DFT results

With DFT-r2SCAN, we obtain for Bi2S2Se (Immm) a hole effective mass (harmonic mean over directions) of 0.257 m0.
Calculations on Sr4Sb2O (I4mm) ((001) plane strained biaxially by +2.4%) with DD-RSH-CAM yield a calculated VBM–CBM gap of 1.70 eV.
With MS2, we obtain for L12 CrPt3 (Pm-3m) a density of states within about 0.2 eV of the Fermi energy of 1.025 states/eV per atom, a spin polarisation near the Fermi level of 50.42 % and a maximum local spin moment of 2.774 μ_B. When it is measured, the ordered moment is 2.88 μB (for Cr, polarized neutron diffraction).
With DFT-PBEsol, we obtain for SnZn4Se5 (tin zinc selenide) (I-4) a Debye temperature ΘD from the average sound velocity of 133.7 K.
Calculations on CdMnTe2 (Pmm2) (on the lattice of CdZnTe2) with DFT-HSE06 yield a calculated VBM–CBM gap of 1.72 eV. As measured, unstrained CdMnTe2 (alloy, F-43m) has a band gap of 2.1 eV (293 K, optical absorption edge).
With DFT-PBEsol, we obtain for Hf2MoIn intermetallic (P4/mmm) (P = 4 GPa) a wavenumber of the lowest-lying optical phonon at the Brillouin zone centre (negative if imaginary) of 97.61 1/cm.
Calculations on CsAgMgTe2 (cesium silver magnesium telluride) (I-4m2) (uniaxial [100] strain of +3%) with DFT-r2SCAN yield an ε(0) of 10.0.
Calculations on Bi2O2Te (bismuth oxytelluride) (I4/mmm) with MACE-MPA-0 (machine-learned potential) (remark: without LO-TO splitting) yield a top zone-centre optical mode of 398 1/cm.
Calculations on CuRhO2 (copper rhodium oxide) (P63/mmc) with DFT-r2SCAN yield an atomic volume of 11.8 Å3/atom. Experimentally, CuRhO2 (R-3m) has a volume of 11.71 Å³/atom (diffraction).
Calculations on MgCd2HgS4 (I-42m) (+1% biaxial strain in the (001) plane) with mBEEF yield an atomic volume of 25.2 Å3/atom.
With DFT-PBEsol, we obtain for Heusler MnCo2Sn (+3% [110] uniaxial strain, lateral dimensions fixed) a density of states within about 0.2 eV of the Fermi energy of 0.355 states/eV per atom, a ⟨vF⟩ of 5.073 10⁵ m/s, a spin polarisation near the Fermi level of 75.51 %, a maximum local spin moment of 3.184 μ_B, an energy difference ΔE with respect to the unstrained lattice of 11.12 meV per atom and a uniaxial stress (+ tensile, − compressive) of 8.914 GPa. Measurements on unstrained MnCo2Sn (L2_1, Fm-3m) find an ordered moment of 4 μB (for Mn).
Calculations on BaMgPt2O6 (barium magnesium platinum oxide) (Amm2) with TASK yield a calculated minimum direct band gap of 1.456 eV.
With LAK, we obtain for LaNiGa3 intermetallic (I4mm) a formation energy of -0.63 eV/atom.
Calculations on ScInN2 (scandium indium nitride) (C2/m) with DFT-HSE06 yield a calculated minimum direct band gap of 2.565 eV.
Calculations on TiPt6Pd intermetallic (P4/mmm) (P = 15 GPa) with DFT-PBEsol yield an atomic volume of 14.1 Å3/atom.
With DFT (LDA), we obtain for MoNi intermetallic (Pmma) (lattice fixed to that of MoRh) a calculated VBM–CBM gap of 0.00 eV.
With HSE03, we obtain for ZnPtPd2 intermetallic (P4/mmm) a density of states within about 0.2 eV of the Fermi energy of 0.697 states/eV per atom.
Calculations on AlB4P4Sb (I-4) with DFT (LDA) yield a hole effective mass (harmonic mean over directions) of 0.398 m0.
Calculations on PdNiIn2 intermetallic (Fm-3m) with MACE-MPA-0 (machine-learned potential) (remark: without LO-TO splitting) yield a top zone-centre optical mode of 144 1/cm.
With PET-OMAD-S (machine-learned potential), we obtain for Al5AsSb4 (R3m) (remark: without LO-TO splitting) a top zone-centre optical mode of 346 1/cm.
Calculations on Sc2In2Al3N7 (scandium indium aluminum nitride) (R3m) with PET-OMat-S (machine-learned potential) yield a second-order elastic constant C44 of 111.1 GPa, a ν (Hill average) of 0.239, a polycrystalline P-wave velocity of 8.075 km s⁻¹, a polycrystalline transverse sound velocity of 4.729 km s⁻¹ and a Debye temperature ΘD from the average sound velocity of 710.2 K.
With r2SCAN+D4, we obtain for Mg2Si2P3As (C2) a hole effective mass (harmonic mean over directions) of 0.344 m0.
With mBEEF, we obtain for YNiHgSi2 (yttrium nickel mercury silicide) (I-4m2) an atomic volume of 17.1 Å3/atom.
Calculations on KBaSb (potassium barium antimonide) (F-43m) with TASK (remark: doubtful) yield a hole effective mass (harmonic mean over directions) of 1.385 m0.
With TASK, we obtain for Na2MgZnSTe2 (Cm) a me* of 0.39 m0.
Calculations on V4NiGa intermetallic (Cmmm) with DFT-PBEsol (remark: without LO-TO splitting) yield a top zone-centre optical mode of 307 1/cm.
With DFT (LDA), we obtain for Cd3Hg2S4Te (Imm2) ((100) plane strained biaxially by +3%) an energy difference ΔE with respect to the unstrained lattice of 12.56 meV per atom and an average of the two in-plane principal stresses (tension taken as positive) of 2.563 GPa.
Calculations on AlSbO4 (aluminum antimonate) (Cmcm) with TASK yield a calculated VBM–CBM gap of 2.89 eV.
Calculations on CoSi (C2/m) with LDA (VWN) yield a calculated VBM–CBM gap of 0.00 eV.
With DFT-r2SCAN, we obtain for Ba2SiS4 (Ama2) an atomic volume of 28.6 Å3/atom.
Calculations on MgAgSe2O6 (C2/m) (+2.4% uniaxial strain along [100]) with HSE12 yield a density of states within about 0.2 eV of the Fermi energy of 0.139 states/eV per atom, an energy difference ΔE with respect to the unstrained lattice of 0.745 meV per atom and a uniaxial stress (+ tensile, − compressive) of 0.691 GPa.
Calculations on BaIn2Ga2 intermetallic (I4/mmm) (+3.6% (110) biaxial strain, out-of-plane dimension fixed) with DFT-r2SCAN (remark: without LO-TO splitting) yield a top zone-centre optical mode of 176 1/cm.